Simulation summary

In6WO12 (R-3, rhombohedral), +1.2% strain applied along the [0001] axis; DFT (r2SCAN); lattice constant a 9.499 Å; lattice constant c 9.080 Å; mass per unit volume 7.475 g/cm³; average nearest-neighbor distance 2.022 Å; shortest center-to-vertex distance in the In coordination polyhedron 2.073 Å; d_max from In to its first coordination shell 2.291 Å [lab value: unstrained In6WO12 (R-3): a = 9.472, c = 8.939 Å (diffraction)]
luzonite (Cu3AsS4), at 4.5 GPa; DFT (r2SCAN); median energy of optical transitions 2.454 eV
orthorhombic ZnSiN2 (Pna21), +5.4% shear strain between [100] and [010]; DD-RSH-CAM; E_onset (α = 10 μm⁻¹) 6.678 eV; reflectivity R(λ = 589 nm) 11.97 %; refractive index n (λ = 589 nm) 2.058; absorption index k at 589 nm 0.000; refractive index n (λ = 193 nm) 2.535; absorption index k at 193 nm 0.125 [lab value: ZnSiN2 (Pna21): refractive index 2.18 (film, at 676.4 nm, in the basal plane, TM guided mode, assumed to be n_y)]
CsY2H7 (Cmmm, orthorhombic); hybrid DFT (HSE06); atomic volume 16.9 Å³/atom
CsZnP (P-6m2, hexagonal), -2.4% strain applied along the [1-100] axis; hybrid DFT (HSE06); average transverse strain 0.473 %
Ni2IrPtCu2Al2 (P-4m2); DFT (r2SCAN); atomic volume 12.6 Å³/atom
Ga4Al3Sb3As4 (Imm2, orthorhombic); revTPSS (remark: doubtful: it includes the strain energy of another functional's geometry); formation energy per atom -0.23 eV per atom
Cs5AuO2Te (P4/mmm), +1.5% uniaxial strain along [001]; DFT (r2SCAN); E_onset (α = 10 μm⁻¹) 2.732 eV; reflectivity R(λ = 589 nm) 12.73 %; refractive index n (λ = 589 nm) 2.109; absorption index k at 589 nm 0.023; refractive index n (λ = 193 nm) 1.429; absorption index k at 193 nm 0.946
potassium oxopentachloromolybdate(V) (I4mm, tetragonal), -1% strain applied along the [100] axis; DFT (r2SCAN); lattice constant c 9.431 Å; mass per unit volume 2.656 g/cm³; average nearest-neighbor distance 2.477 Å; shortest center-to-vertex distance in the Cl coordination polyhedron 2.402 Å; d_max from Cl to its first coordination shell 2.522 Å; average transverse strain 0.292 %
MnFeCo3Ni3 (Cccm, orthorhombic), +1% biaxial strain parallel to (001); hybrid DFT (HSE06); total magnetic moment per atom 1.89 Bohr magnetons per atom
Sr4MgZn3 (I41/amd); AM05 (remark: doubtful: it includes the strain energy of another functional's geometry); ΔE vs. P4/mmm order -3.383 meV per atom
orthorhombic tungsten(VI) oxide (Pbcn, orthorhombic), -2% biaxial strain parallel to (001); hybrid DFT (HSE06); d_max from W to its first coordination shell 2.152 Å
paraelectric lithium tantalate; DFT (r2SCAN); atomic volume 10.6 Å³/atom [lab value: LiTaO3 (R3c): volume 10.56 Å³/atom (diffraction)]
V5CrFe4 (P4/mmm, tetragonal); DFT (r2SCAN) (remark: doubtful); calculated band-gap energy 0.00 eV
Au2Ag2Ga (P4/mbm), -3% uniaxial strain along [110]; DFT (PBEsol) (remark: doubtful: two programs disagree under PBEsol); reflectivity R(λ = 589 nm) 78.86 %; absorption index k at 589 nm 3.901; refractive index n (λ = 193 nm) 1.211
Sr4CrFeO6 (C2/m, monoclinic), +1.6% strain applied along the [001] axis; r2SCANh; calculated minimum direct energy gap 1.481 eV; largest atomic spin magnetic moment 3.583 Bohr magnetons
CaLaIrZn (Amm2, orthorhombic); DFT (LDA); calculated band-gap energy 0.00 eV
AgCoRhF6 (P312); PET-OMat-S (machine-learned potential); GH 14.87 GPa; VRH-averaged elastic modulus E 40.18 GPa; elastic tensor component C11 85.40 GPa; elastic tensor component C12 47.79 GPa; elastic tensor component C13 33.68 GPa; elastic tensor component C33 42.79 GPa
MgBi2O6 (Cmmm, orthorhombic); PBEsol+D3(BJ) (remark: doubtful: it includes the strain energy of another functional's geometry); formation energy per atom -1.20 eV per atom
indium(III) bromide, nanosheet; GLLB-SC; CBM effective mass 0.82 m_0
TiPd2Ag4 (C2/m, monoclinic), uniaxial ε_[010] = +1%, ε⊥ = 0; DFT (PBEsol); density of states within about 0.2 eV of the Fermi energy 0.490 states/eV per atom; E_strained − E_unstrained 0.810 meV per atom; tension-positive uniaxial stress 1.770 GPa
alpha-NiMoO4 (C2/m); B3PW91; calculated band-gap energy 4.30 eV [lab value: optical gap 2.81 eV (powder, UV-Vis diffuse reflectance)]
LaBiH2I4 (C2/m, monoclinic); vdW-DF-C09; reciprocal of the direction-averaged inverse hole effective mass 0.893 m_0
La3CuTiS7 (P6_3, hexagonal); DFT (PBEsol) (remark: doubtful); reciprocal of the direction-averaged inverse hole effective mass 1.957 m_0
La3Co2N6 (I4/mmm, tetragonal); DFT (r2SCAN); mass per unit volume 7.107 g/cm³; average nearest-neighbor distance 2.067 Å; lattice constant a 3.782 Å; lattice constant c 20.21 Å; average Co-site bond length (5 nearest neighbors) 1.911 Å
Sc8Ru6CoRh (Cmmm, orthorhombic), +1.5% strain applied along the [010] axis; DFT (PBEsol); atomic volume 15.9 Å³/atom
CsGeBiBr6 (P312); DFT (r2SCAN); bulk elastic modulus 12 GPa
SrAgO2 (P4/mmm, tetragonal); SevenNet-l3i5 (machine-learned potential); minimum optical phonon frequency ω_min at the Γ point (imaginary modes negative) 85.65 cm⁻¹
NbRuCoPt (Pmmm), -1.5% biaxial strain in the (001) plane; DFT (PBEsol); density of states within about 0.2 eV of the Fermi energy 0.637 states/eV per atom; average electron speed at the Fermi level 4.221 10⁵ m/s; E_strained − E_unstrained 10.23 meV per atom; half-trace of the in-plane stress tensor (compression negative) -8.066 GPa
NaBaHgBi (F-43m, cubic), +1% biaxial strain parallel to (111); QSGW; calculated band-gap energy 1.29 eV
SrTiV2O8 (P-3m1, trigonal), +2.4% biaxial strain parallel to (11-20); DFT (PBEsol) (remark: doubtful); reciprocal of the direction-averaged inverse hole effective mass 2.079 m_0
Fe6CN2 (P-31m, trigonal), at 15 GPa; vdW-DF-cx; density of states within about 0.2 eV of the Fermi energy 1.038 states/eV per atom; electron spin polarization in an energy window around EF -43.52 %; largest atomic spin magnetic moment 1.264 Bohr magnetons